K2PtS2 (Immm): calculated and measured properties

Volume. Calculations give 23.51 Å³/atom with HSEsol, 24.04 Å³/atom with rev-vdW-DF2, 24.41 Å³/atom with HSE06, 24.17 Å³/atom with AM05, 23.59 Å³/atom with PET-OMAD-S (machine-learned potential), 25 Å³/atom with PET-OMat-S (machine-learned potential), 24.16 Å³/atom with r2SCAN, 23.79 Å³/atom with WC, 23.61 Å³/atom with PBEsol, 23.62 Å³/atom with r2SCAN+rVV10, 24.19 Å³/atom with PET-MAD-S 1.6 (machine-learned potential), 23.4 Å³/atom with MACE-MPA-0+D3(BJ) (machine-learned potential), 24.97 Å³/atom with PBE and 22.38 Å³/atom with LDA. Measurements give 23.82 Å³/atom (diffraction).